First-principles data

We ran PBEsol0 on barium calcium gold arsenide (BaCaAuAs) [No. 216] and found that its calculated direct band gap is 1.801 eV.

When Mg4OTe3 [No. 160] is calculated with PBEsol, the calculated direct band gap is 0.631 eV.

When La4Se3O4 [No. 38] is calculated with HISS, the calculated direct band gap is 2.405 eV. As measured, La4Se3O4 (Amm2) has a band gap of 1.89 eV (diffuse reflectance).

When CdSiS3 [No. 148] (in the ZnSiS3 lattice) is calculated with PBEsol+D3(BJ), the calculated direct band gap is 1.192 eV.

We ran SCAN on PbSnSSe [No. 160] and found that its calculated direct band gap is 0.299 eV.

We ran evGW0@PBEsol on Cs2ZnSiTe4 [No. 121] and found that its calculated direct band gap is 2.839 eV.

We ran ωB97X on cesium sodium calcium hydride (CsNaCaH4) [No. 107] and found that its calculated direct band gap is 8.843 eV.

When LiNO3 [R32] is calculated with TASK, the calculated direct band gap is 4.549 eV.

We ran HSE06 on Li2CdGeS2Se2 [No. 5] and found that its calculated direct band gap is 2.869 eV.

When ordered Ca0.25Sr0.75S [No. 123] is calculated with DD-r²SCANH, the calculated direct band gap is 4.266 eV.

We ran CAM-B3LYP on ordered Hg0.2Zn0.8S0.2Se0.8 [No. 160] (+0.5% isotropic strain within the (10-10) plane) and found that its calculated direct band gap is 3.580 eV, its strain energy E_s is 0.432 meV atom⁻¹ and its mean in-plane stress (negative in compression) is 0.579 GPa.

We ran HSE06 on lithium hafnium iridium germanide (LiHfIrGe) [No. 216] and found that its calculated direct band gap is 2.374 eV.

When ordered Cd1.5Hg0.5BeTe3 [No. 156] is calculated with HSE06, the calculated direct band gap is 1.315 eV.

When In2Al3GaAs4P2 [No. 8] (at 1 GPa) is calculated with HSE06, the calculated direct band gap is 1.457 eV.

When beryllium zinc selenide (BeZnSe2) [No. 156] (under uniaxial strain of -4.5% in the [0001] direction, other dimensions fixed) is calculated with HSE06, the calculated direct band gap is 3.714 eV.

We ran CAM-B3LYP on NaNCO [R-3] and found that its calculated direct band gap is 9.288 eV.

We ran DD-r²SCANH on ZnSiAsP [No. 24] and found that its calculated direct band gap is 1.954 eV.

We ran GW (G0W0 from HSE06) on H4GeNCl3 [R3] (at 0.5 GPa) and found that its calculated direct band gap is 4.538 eV.

When K2MgGeS4 [No. 121] is calculated with HSE06, the calculated direct band gap is 4.112 eV.

When ordered Sc0.25Ga0.25Al0.5N [No. 111] (-3% uniaxial deformation along [001]) is calculated with AM05, the calculated direct band gap is 3.379 eV.

We ran DD-r²SCANH on HgZn4S3Te2 [Imm2] and found that its calculated direct band gap is 1.529 eV.

When wurtzite indium antimonide is calculated with HSE06, the calculated direct band gap is 0.334 eV. In experiments on InSb (ZnS type, F-43m), the band gap is 0.17 eV (298 K).

When strontium magnesium hydride (SrMg2H6) [No. 162] (-2.25% isotropic strain within the (11-20) plane) is calculated with optPBE-vdW, the calculated direct band gap is 3.222 eV.

When barium hafnium oxide (Ba3Hf2O7) [No. 139] is calculated with HSE06, the calculated direct band gap is 5.276 eV.